Calculated properties

Formula  Symmetry  Method  Remark  Computed bandgap energy [eV]  expt.
ilmenite-type ZnTiO3  R-3  r²SCANh  -  4.46  band gap 3.1 eV
palmierite-type Ba$_3$V$_2$O$_8$  -  HSE06 hybrid DFT  -  5.38  band gap 3.8 eV (powder, diffuse reflectance)
příbramite (CuSbSe2)  Pnma  HSE06+D3  -  1.32  optical gap 1.04 eV (taken as an indirect gap, at an unstated temperature, by diffuse reflectance, on a powder)
Cd$_2$P$_3$Cl  C2/c, No. 15  G0W0 with spin-orbit coupling  -  2.09  band gap 1.87 eV (powder)
Na$_3$NbO$_4$  I$\bar{4}$3m, No. 217  HSE06 hybrid DFT  -  5.75  -
Tl$_2$Mn$_2$O$_7$  Fd$\bar{3}$m, No. 227  HSE06 hybrid DFT  -  1.25  optical gap 1.6 eV (pyrochlore, 295 K, onset of optical conductivity, with absorption tail below, reflectance)
Mo2ReP3  P-62m  r2SCAN meta-GGA  -  0.00  -
TaIrGe  F$\bar{4}$3m, No. 216  HSE06 hybrid DFT  -  1.62  band gap 1.64 eV (cubic half-Heusler (LiAlSi-type), ceramic, 300 K, UV-vis diffuse reflectance)
CsSrPS$_4$  Pnma, No. 62  DD-r²SCANH with spin-orbit coupling  -  4.80  -
Ba$_2$OTe  P4/nmm, No. 129  HSE06 hybrid DFT  -  2.64  optical gap 2.93 eV (for light polarised perpendicular to c, at an unstated temperature, by optical absorption, on a thin flake of a single crystal)
LaCuTeSe  Pmmn, No. 59  HSE06 hybrid DFT  -  0.00  -
LiMnSb  F-43m  HSE06 hybrid DFT  -  1.49  -
KGaGe  P6$_3$/mmc, No. 194  r2SCAN meta-GGA  -  0.43  -
MgHgAsO$_4$  P$\bar{1}$, No. 2  HSE06 hybrid DFT  -  3.99  -
SrGa  Pm$\bar{3}$m, No. 221  DFT-LDA  -  0.00  -
Rb$_3$Ta$_3$V$_2$O$_{14}$  P31m, No. 157  r2SCAN meta-GGA  -  2.81  -
SmCrSe$_3$  Pnma, No. 62  r2SCAN meta-GGA  4f levels left out  0.38  -
Os$_2$Ge$_3$  Pbcn, No. 60  HSE06 hybrid DFT  -  1.28  -
La$_2$B$_3$N$_3$  P$\bar{6}$2m, No. 189  r2SCAN meta-GGA  -  0.00  -
Hg(CN)$_2$  I$\bar{4}$2d, No. 122  HSE06 hybrid DFT  -  5.98  -
YBiCu2S4  P3m1  r2SCAN meta-GGA  -  0.77  -
BaV2O6  C2/m  r²SCAN+rVV10  -  2.81  -
Ba$_2$MgH$_6$  P$\bar{3}$m1, No. 164  r2SCAN meta-GGA  -  3.42  -
BaMgF4  Cmc21  HSE06 hybrid DFT  -  9.44  optical gap 9.5 eV (absorption onset from transmission and excitation spectra)